According to r2SCAN+rVV10, one Ne atom in a-SiO2 with OH:Si = 1:6 (Si36O75H6 cell) (lowest-energy interstitial site of one cell, centre 3.15 Å from the nearest pristine host atom, shortest contact with the host Ne···O 3.15 Å, static configuration) (remark: the glass is a bond-switching model) has a net atomic charge on Ne (Bader) of -0.01 e, a maximum displacement magnitude among the glass matrix atoms of 0.03 angstrom and a distortion energy of the glass matrix of 0.00 eV.

At the HSE06 + Boltzmann transport with a constant relaxation time level, L12 Pd3Pb (geometry optimized at the r²SCAN level) (remark: the same calculation in r2SCAN missed its lab check on Hall coefficients for a constant mean free path) shows an ordinary low-field Hall coefficient RH at 295 K (negative for electrons) of 28.3 ×10⁻¹⁰ m³/C.

At the transition-state theory on ωB97M-V//r2SCAN+rVV10 level, the reaction C3H7Cl2Si* + H2O → C3H8Cl2OSi + H* at a full inhibitor layer of trichloro(propyl)silane (bound by Si(nPr)Cl3 + H* → SiC3H7Cl2* + HCl; 2.5 per nm²) on amorphous HfO2 surface bearing 6.7 OH groups per nm² (1.19 nm² supercell, gas pressure 10 Pa) (remark: r2SCAN+rVV10 missed its lab check on layers' densities and losses; a higher saddle may lie on the way; a lower path may exist; one patch of a glass that a learned potential made; other bonds change too; with estimated vibrations) shows a log10 of the surface reaction rate constant relative to the adsorbed state, k in s⁻¹, T = 250 °C of -4.1.

According to DFT-HSE06, wurtzite Al0.75Sc0.25N with Zn on 4.17% of the cation sites and O on 4.17% of the anion sites (stress-free, one quasi-random Al34Sc12Zn2N46O2 cell, single domain) (remark: the same calculation in r2SCAN+rVV10 missed its lab check) has a d33 piezoelectric coefficient of 15.2 pm/V, a d31 piezoelectric coefficient of -5.7 pm/V, a d15 piezoelectric coefficient of -2.7 pm/V and an effective d33,f of a film clamped by its substrate, along c of 9.27 pm/V.

At the DFT-HSE06 level, a nitrogen–nitrogen defect pair (N(O)–N(O)) in alpha-Al2O3 (charge -1, spin 1/2, about C1 symmetry, nucleus: Al with 5 O at 1.87 to 2.01 Å and 1 N at 1.98 Å, 1.98 Å from the atom with the most spin) (remark: the isotropic part lacks core polarization) shows a smallest-magnitude principal value of the ²⁷Al hyperfine tensor of 0.90 MHz, an intermediate-magnitude principal value of the ²⁷Al hyperfine tensor of 1.02 MHz and a largest-magnitude principal value of the ²⁷Al hyperfine tensor of 8.61 MHz.

At the DFT-r2SCAN level, BaIrIn4 (Pmma, #51) (setting with b shortest and a longest) shows an a-axis lattice constant of 8.696 angstrom, a lattice parameter b of 4.419 angstrom and a c of 8.013 angstrom. In experiments on it, a = 8.642, b = 4.396, c = 7.906 Å (273 K, diffraction, on the paper's own axes).

According to r2SCAN+rVV10 on rescaled rev-vdW-DF2 geometries, a single Ru-for-W substitution in the uppermost atomic plane of W(100) (remark: the same calculation in rev-vdW-DF2 missed its lab check on pure metals) has a formation energy of substitutional Ru on the W site (referenced to the elemental solids) of -0.54 eV and an impurity segregation energy, E(this site) − E(same site type 4.6 Å deep) of -1.16 eV.

According to r2SCAN+rVV10, polar orthorhombic (Pca21) HfO2 with Ca on 3.12% of the cation sites and compensating vacancies on 1.56% of the O sites ((001) film at -3% biaxial strain, one quasi-random Hf31CaO63 cell, single domain, axis 1 the long one and 3 along the polarization as counted from fluorite) (remark: not checked against measurements) has a second-order elastic constant C44 of 99 GPa, a second-order elastic constant C55 of 106 GPa and a second-order elastic constant C66 of 151 GPa.

According to DFT-HSE06, a vanadium-substituted W site in free-standing monolayer 2H-WTe2 (remark: may be a broken-symmetry spin state; such sites, shapes and spins missed their lab check) has a spin magnetic moment per supercell, charge state -1 of 0.0 Bohr magnetons.

At the RPBE//r2SCAN+rVV10 level, the reaction Li(OCH3)* → Li vacancy + Li(OCH3)(g) at a top Li atom (originally bonded to 5 F) on (100) facet of LiF (simulation cell with a 1.18 nm² cross-section parallel to the surface) (remark: not checked against measurements) shows an energy required for desorption of the etch product of 2.71 eV.

According to optB88-vdW//rev-vdW-DF2, decomposition of surface-bound Nb(CH2) to Nb* and CH2* on Si-terminated NbSi2 (10-12) (remark: this method puts whole depositions too far uphill; the surface itself rearranges) has a surface reaction energy ΔE, each adsorbate in its own cell of 0.01 eV.

At the DFT-PBEsol level, rutile-phase TiO2 containing 2 Al in place of Ti and 1 vacant O site per 16 formula units (epitaxial (001) film at a biaxial strain of -1%, most stable of the arrangements tested, Cm phase, in the ideal rutile frame with a ≤ b) (remark: the same calculation in PBEsol on the r2SCAN+rVV10 structure missed its lab check; the rutile cell can't hold a distortion that may lower it) shows an ε∞ along a of 6.26, a bb component of the electronic dielectric tensor of 6.26 and a cc component of the high-frequency dielectric tensor ε∞ of 7.62.